r2SCAN+D3(BJ) predicts that ordered TlGaS0.25Se1.75 (#156) has a harmonic average of the effective mass of holes over crystal directions of 0.301 m_e.
LDA predicts that InTlSe2 (I4/mcm) has a formation energy from the elements of -0.2 eV atom⁻¹.
LDA gives CaF2-type NiSi2 (+3% biaxial strain parallel to (001)) a lowest Γ-point phonon frequency excluding acoustic modes (imaginary reported as negative) of 295.0 cm⁻¹.
PBE gives lead tin sulfide (PbSnS2) (#166) (in the PbSnSe2 lattice) a lowest Γ-point phonon frequency excluding acoustic modes (imaginary reported as negative) of -91.87 cm⁻¹.
MACE-MPA-0 (machine-learned potential) predicts that ZrSiO4 (#115) has an average volume per atom of 11 Å^3/atom. In experiments on ZrSiO4 (I41/amd), the volume is 10.90 Å³/atom (diffraction).
PBEsol predicts that Zn2NF (#115) (at a pressure of 5 GPa) (remark: doubtful) has a cell length c of 5.361 Å and an average distance from each atom to its closest neighbor of 1.977 Å.
r2SCAN+rVV10 predicts that hafnium palladium selenide (HfPdSe4) (#10) (remark: doubtful) has an electronic density of states near the Fermi level (within about 0.2 eV) of 0.138 states/eV per atom.
r2SCAN gives Ruddlesden-Popper Sr2SnO4 (#139) an average volume per atom of 15 Å^3/atom.
PBEsol predicts that titanium oxide (TiO2) (#227) has a formation energy from the elements of -3.0 eV atom⁻¹. Experiment gives TiO2 (phase not stated) a formation enthalpy of -944 kJ/mol, or -3.261 eV/atom (298 K).
PBE gives ordered Ga0.4Al0.6P0.4As0.6 (#8) (+2.4% biaxial strain parallel to (001)) an energy difference ΔE with respect to the unstrained lattice of 9.372 meV/atom and an avg. in-plane stress (+ = tension) of 2.759 GPa.
PBE+U predicts that KCrSi3O8 (#2) has a largest single-site spin moment (m_max) of 2.920 μ_B.
MACE-MPA-0 (machine-learned potential) gives RuCu (R-3m) a C44 of 75.14 GPa, a ν (Hill average) of 0.336, a polycrystalline longitudinal elastic wave velocity vl of 5.515 km s⁻¹, a speed of sound (shear waves, polycrystal) of 2.744 km s⁻¹ and a Debye temperature from elastic wave velocities of 388.3 K.
PBE gives ordered CaZr0.5Ti0.5O3 (#225) (remark: doubtful: it includes the strain energy of another functional's geometry) an energy difference ΔE with respect to the P4/mmm phase of -16.15 meV/atom.
SevenNet-0+D3(BJ) (machine-learned potential) predicts that SbScSe2Te (#160) (remark: doubtful: it relaxed to a cell whose proportions differ from the given one's by over 8%) has an average volume per atom of 26 Å^3/atom.
LDA predicts that B2 NiAl (Pm-3m) has an average volume per atom of 11 Å^3/atom. In experiments on it, the volume is 11.96 Å³/atom (diffraction).
PBEsol gives cobalt germanide (CoGe) (#221) an electronic density of states near the Fermi level (within about 0.2 eV) of 0.791 states/eV per atom, a degree of spin polarisation around EF of -48.08 % and a largest single-site spin moment (m_max) of 0.696 μ_B.
PBE+D3(BJ) predicts that Ga2InBi3 intermetallic (#164) (remark: doubtful: the k-mesh, or the interpolation on it, may be too coarse) has an electronic density of states near the Fermi level (within about 0.2 eV) of 0.530 states/eV per atom.
PBEsol gives copper gallium scandium oxide (Cu2GaScO4) (#164) a formation energy from the elements of -1.9 eV atom⁻¹.
PBEsol predicts that BaPbZnO3 (Imm2) (at 2.5 GPa) has a cell length a of 3.494 Å, a lattice constant b of 4.187 Å, a cell length c of 13.16 Å, a ρ of 7.900 g cm⁻³, an average distance from each atom to its closest neighbor of 2.157 Å and an avg. NN distance at the Zn site (4 neighbors) of 2.010 Å.
PBE predicts that Y2PdNi2 intermetallic (#127) has a net magnetic moment μ of 0.0 μB per atom.
PBEsol predicts that ordered Sc0.8Ga0.2N (#166) (remark: doubtful: the gap is so narrow that the bands may be inverted) has a harmonic average of the effective mass of holes over crystal directions of 0.607 m_e.
PBE+D3(BJ) predicts that As2S3 (#12) has an average volume per atom of 20 Å^3/atom. Experiment gives As2S3 (P21/c) a volume of 23.14 Å³/atom (diffraction).
r2SCAN gives SnSiO4 (Imm2) (remark: doubtful) a formation energy from the elements of -2.2 eV atom⁻¹.
PET-OMat-S (machine-learned potential) predicts that FePd intermetallic (#221) (remark: not the ground state) has a formation energy from the elements of 0.1 eV atom⁻¹.
PET-OMat-S (machine-learned potential) gives rubidium copper chromium nitride (RbCuCrN2) (#115) a formation energy from the elements of 0.0 eV atom⁻¹.
PBE gives SrAu2 intermetallic (#191) an electronic density of states near the Fermi level (within about 0.2 eV) of 0.323 states/eV per atom, an average vF of 8.113 10⁵ m/s, a shear modulus (VRH average) of 16.66 GPa, a Hill-averaged Young's modulus of 45.14 GPa, a C11 of 99.69 GPa and a C12 of 76.05 GPa.
PBEsol predicts that TiCoPdSn (F-43m) (at 15 GPa) has an average volume per atom of 14 Å^3/atom.
LDA (VWN) predicts that GeBi4Te7 (P-3m1) (+3% biaxial strain in the (0001) plane, other dimensions held) has a calculated band-gap energy of 0.3 eV. Measurements on unstrained GeBi4Te7 (P-3m1) find a band gap of 0.21 eV (electrical resistivity).
SevenNet-0+D3(BJ) (machine-learned potential) predicts that sodium arsenide (Na3As) (#225) (-1.5% strain applied along the [110] axis) has an average volume per atom of 21 Å^3/atom. In experiments on unstrained Na3As (P63/mmc), the volume is 25.17 Å³/atom (diffraction).
SevenNet-0 (machine-learned potential) predicts that ordered Hf0.5Zr0.5O2 (#88) has an energy difference ΔE with respect to the Pban phase of 0.470 meV/atom.
AM05 gives beta-quartz SiO2 (+0.5% strain applied along the [1-100] axis) an average volume per atom of 14 Å^3/atom. When unstrained SiO2 (P6222) is measured, the volume is 13.23 Å³/atom (diffraction).
LDA predicts that Sc4AlInN6 (C2) has an average electron effective mass of 0.40 m_e.